a learned potential, on a structure that the potential relaxed and DFT didn't gives La$_2$InSn [Fm$\bar{3}$m, cubic] a volume by a learned potential, on a structure that it relaxed and DFT didn't of 29.67 Å³ per atom, a formation energy by a learned potential, on a structure that it relaxed and DFT didn't of -0.679 eV per atom and an energy above rivals by a learned potential, on a structure that it relaxed and DFT didn't of 107 meV per atom. a learned potential, on a structure that the potential relaxed and DFT didn't gives KBF$_4$ [Cmcm, orthorhombic] a volume by a learned potential, on a structure that it relaxed and DFT didn't of 15.28 Å³ per atom, a formation energy by a learned potential, on a structure that it relaxed and DFT didn't of -3.263 eV per atom and an energy above rivals by a learned potential, on a structure that it relaxed and DFT didn't of 20 meV per atom. As measured, KBF4 (Pnma) has a volume of 11.61 Å³/atom (diffraction) and a formation enthalpy of -1884 kJ/mol (298 K, Kubaschewski's thermochemical tables).